Calculated properties

crystal  symmetry  system  functional  result  observed
Y$_2$Si$_2$O$_7$  Fd$\bar{3}$m, No. 227  -0.5% uniaxial strain along [110]  r2SCAN meta-GGA  average volume per atom 10.1 A^3/atom  unstrained Y2Si2O7 (C2/m): volume 12.91 Å³/atom (100 K, diffraction)
Ru$_2$IrO$_6$  P$\bar{3}$m1, No. 164  -  DFT (PBEsol)  lowest q = 0 optical phonon frequency ν$_{opt}$ (minus sign if imaginary) 158.1 cm^-1  -